{"formula": "BiAs3Se2Te4", "sg": "Imm2", "xc": "PET-OMAD-S (machine-learned potential)", "volume [Å³ per atom]": 26}
{"formula": "full-Heusler Co2FeAl", "xc": "CHGNet 0.3.0 (machine-learned potential)", "volume [Å³ per atom]": 12}
{"formula": "La2ScAlO6", "sg": "P4/mmm", "case": "at 2 GPa", "xc": "r2SCAN", "volume [Å³ per atom]": 12}
{"formula": "CaNb2O6 (calcium metaniobate)", "sg": "P42/mnm", "case": "under biaxial strain of -3.6% in the (001) plane", "xc": "PET-OMAD-S (machine-learned potential)", "volume [Å³ per atom]": 12, "observed": "unstrained CaNb2O6 (Pbcn): volume = 12.41 Å³/atom (diffraction)"}
{"formula": "ordered Zr0.5Ti0.5O2", "sg": "Pmma", "case": "under biaxial strain of -1.5% in the (001) plane", "xc": "AM05", "volume [Å³ per atom]": 13}
{"formula": "Ba2CuTeO6", "sg": "I4/mmm", "xc": "MACE-MPA-0 (machine-learned potential)", "remark": "doubtful: it relaxed to a cell whose proportions differ from the given one's by over 8%", "volume [Å³ per atom]": 15, "observed": "Ba2CuTeO6 (I4/m): volume = 13.50 Å³/atom (diffraction)"}
{"formula": "ordered ZnSe0.5Te0.5", "sg": "P3m1", "xc": "PET-OMAD-S (machine-learned potential)", "volume [Å³ per atom]": 25}
{"formula": "MnFeNi", "sg": "Cm", "case": "-0.75% [010] uniaxial strain", "xc": "SevenNet-0 (machine-learned potential)", "volume [Å³ per atom]": 11}
{"formula": "Nb2Cd3P4", "sg": "P-43m", "xc": "PBEsol", "volume [Å³ per atom]": 22}
{"formula": "ordered CdS0.5Se0.5", "sg": "P4/mmm", "xc": "LDA", "volume [Å³ per atom]": 21}
{"formula": "SrLaPd4As4", "sg": "C2/m", "xc": "PBEsol", "volume [Å³ per atom]": 19}
{"formula": "FeIrMn2", "sg": "Fm-3m", "xc": "PBE", "volume [Å³ per atom]": 13}
{"formula": "PdNi3Sn2Si2", "sg": "Pm", "case": "-0.5% biaxial strain in the (001) plane", "xc": "PBEsol", "volume [Å³ per atom]": 15}
{"formula": "ordered GaAs0.25Sb0.75", "sg": "Amm2", "xc": "PET-OMAD-S (machine-learned potential)", "volume [Å³ per atom]": 27}
{"formula": "zinc-blende ZnS", "sg": "F-43m", "case": "+1% biaxial strain in the (111) plane", "xc": "r2SCAN", "volume [Å³ per atom]": 20, "observed": "unstrained ZnS (F-43m): volume = 20.51 Å³/atom (diffraction)"}
{"formula": "CsCl-type LiAg", "sg": "Pm-3m", "xc": "PBE+D3(BJ)", "volume [Å³ per atom]": 15, "observed": "volume = 15.90 Å³/atom (diffraction)"}